Benchmark for K2MnTe2 (Ibam)

Volume
- calculated, PET-OMat-S (machine-learned potential): 37.53 Å³/atom
- calculated, DFT (r2SCAN): 36.44 Å³/atom
- calculated, r2SCAN+rVV10: 35.45 Å³/atom
- calculated, DFT (PBE): 36.68 Å³/atom
- measured: 36.25 Å³/atom (diffraction)